Calculated properties

rigid-ion Morse (force field) predicts that CaZnO2 in R-3m (R-3m order with 25% unlike pairs) has a mean atomic volume of 11.3 A^3/atom.
r2SCAN predicts that NiAs-type CuSn has a mean atomic volume of 18.6 A^3/atom. Experiment gives it a volume of 19.33 Å³/atom (diffraction).
r2SCAN predicts that rock salt LaAs has a mean atomic volume of 29.8 A^3/atom. Experimentally, it has a volume of 29.09 Å³/atom (diffraction).
PET-OMat-S (machine-learned potential) gives wurtzite HgS in P6₃mc, no. 186 a mean atomic volume of 27.0 A^3/atom. Experiment gives HgS (F-43m) a volume of 25.05 Å³/atom (diffraction).
PET-OMAD-S (machine-learned potential) predicts that TaNb₅N₆ in Pmm2, no. 25 has a mean atomic volume of 10.7 A^3/atom.
r2SCAN predicts that H₂SiMoO₆ in R3̄, no. 148 has a mean atomic volume of 7.5 A^3/atom.
PBE+U gives Nd₃Fe₅GeO₁₄ in P3, no. 143 a mean atomic volume of 13.2 A^3/atom.
PET-OMAD-S (machine-learned potential) gives WMoN₂ in P3m1, no. 156 (+3.6% uniaxial strain along [11-20]) a mean atomic volume of 10.1 A^3/atom.
PBEsol predicts that B3 AlSb has a mean atomic volume of 29.6 A^3/atom. As measured, it has a volume of 28.86 Å³/atom (diffraction).
LDA gives CuBi in R-3m a mean atomic volume of 20.5 A^3/atom.
PBEsol predicts that wurtzite ZnS in P6₃mc, no. 186 (-2.4% uniaxial strain along [11-20]) has a mean atomic volume of 19.1 A^3/atom. Experiment gives unstrained ZnS (P63mc) a volume of 19.81 Å³/atom (diffraction).
SevenNet-0 (machine-learned potential) predicts that Ba2ZrRuO6 in Fm-3m has a mean atomic volume of 14.3 A^3/atom.
PBEsol predicts that CuSbS2 in R3m (at 2 GPa) has a mean atomic volume of 20.5 A^3/atom. In the lab, CuSbS2 (Pnma) at ambient pressure shows a volume of 20.70 Å³/atom (diffraction).
LDA gives Hf₃ZrN₄ in Pm3̄m, no. 221 a mean atomic volume of 11.2 A^3/atom.
SevenNet-0 (machine-learned potential) predicts that CuAlCr₄S₈ in F4̄3m, no. 216 (at 12 GPa) has a mean atomic volume of 15.8 A^3/atom.
PBEsol gives Ta₂Si in I4/mcm, no. 140 (-1.5% biaxial strain in the (100) plane) a mean atomic volume of 15.6 A^3/atom.